With DFT-r2SCAN, we obtain for a random alloy of Ni3Ge0.25Fe0.75 in Pm-3m a mean atomic volume of 10.9 Å³ per atom.
With DFT-r2SCAN, we obtain for a substitutionally disordered alloy of Zr0.75Sn0.25O2 in P2_1/c, #14 a mean atomic volume of 11.8 Å³ per atom.
Calculations on a substitutionally disordered alloy of Al0.892Ga0.108P in F-43m, #216 with DFT-r2SCAN yield a mean atomic volume of 20.5 Å³ per atom.
With DFT-r2SCAN, we obtain for alpha-cadmium diphosphide a mean atomic volume of 23.4 Å³ per atom. Experimentally, it has a volume of 23.07 Å³/atom (diffraction).
With r2SCAN+rVV10, we obtain for polonium monosulfide in P1, #1 a mean atomic volume of 29.0 Å³ per atom.
Calculations on RbTlSO4 in Cmcm with DFT-r2SCAN yield a mean atomic volume of 18.5 Å³ per atom.
With DFT-r2SCAN, we obtain for EuRh2As2 in I4/mmm, #139 a mean atomic volume of 19.1 Å³ per atom.
Calculations on a substitutionally disordered alloy of Cu3As0.5Sb0.5Se4 in I-42m, #121 with DFT-r2SCAN yield a mean atomic volume of 22.0 Å³ per atom.
Calculations on a substitutionally disordered alloy of HgSe0.238Te0.762 in P3_221, #154 with r2SCAN+rVV10 yield a mean atomic volume of 29.8 Å³ per atom.
With r2SCAN+U, we obtain for Ta2VO6 in P4_2/mnm, #136 a mean atomic volume of 11.6 Å³ per atom. Measurements on it find a volume of 11.05 Å³/atom (diffraction).
Calculations on C9H6CoN6O2 in C2/m, #12 with r2SCAN+rVV10 yield a mean atomic volume of 10.4 Å³ per atom. In experiments on it, the volume is 10.87 Å³/atom (200 K, diffraction).
With r2SCAN+rVV10, we obtain for a substitutionally disordered alloy of V1.25Mn0.75O5 in Pmmn, #59 a mean atomic volume of 12.3 Å³ per atom.
Calculations on a substitutionally disordered alloy of LaV0.875Ti0.125O3 in Pnma, #62 with r2SCAN+U yield a mean atomic volume of 12.2 Å³ per atom.
With r2SCAN+U, we obtain for a random alloy of V0.75In1.25O3 in C2/c a mean atomic volume of 11.8 Å³ per atom.
With DFT-r2SCAN, we obtain for MgTi3N4 in Cmmm, #65 a mean atomic volume of 9.5 Å³ per atom.
With r2SCAN+U, we obtain for VSiO3 in C2/c, #15 a mean atomic volume of 10.5 Å³ per atom.
Calculations on a substitutionally disordered alloy of La1.5Bi0.5Sn2O7 in Fd-3m, #227 with DFT-r2SCAN yield a mean atomic volume of 14.0 Å³ per atom.
With r2SCAN+rVV10, we obtain for CuTaS3 in P2_1/m, #11 a mean atomic volume of 20.1 Å³ per atom. In the lab, CuTaS3 (Pnma) shows a volume of 19.80 Å³/atom (diffraction).
With DFT-r2SCAN, we obtain for Zr13S24 in P-1 a mean atomic volume of 23.0 Å³ per atom.
Calculations on a substitutionally disordered alloy of Cd0.75Zn0.25GeP2 in I-42d, #122 with DFT-r2SCAN yield a mean atomic volume of 21.8 Å³ per atom.
Calculations on MnMoSe4 in Cm, #8 with r2SCAN+rVV10 yield a mean atomic volume of 21.0 Å³ per atom.
With DFT-r2SCAN, we obtain for filled Re3B-type V3PN a mean atomic volume of 11.0 Å³ per atom.
With r2SCAN+rVV10, we obtain for a substitutionally disordered alloy of Ge0.625Ag0.375S in Pnma, #62 a mean atomic volume of 18.6 Å³ per atom.
With r2SCAN+rVV10, we obtain for tantalum triselenide in P2_1/m, #11 a mean atomic volume of 21.9 Å³ per atom.